| formula | symmetry | experimental value | functional | result |
|---|---|---|---|---|
| Heusler GaVCo2 | - | saturation moment per atom 0.48 μB | r2SCAN with spin–orbit coupling | spin magnetization μ₀M 0.50 T |
| AmFeMnBiO6 | #4 | - | r2SCAN+U shifted to the HSE06 gap | calculated absorption onset energy minus bandgap 0.97 eV; direct-transition absorption onset at α = 10 × 10⁴ cm⁻¹ 2.24 eV; α_dir(589 nm) 0.00 per μm; ideal solar cell efficiency for a 0.5 μm thick absorber with direct absorption only 8.4 % |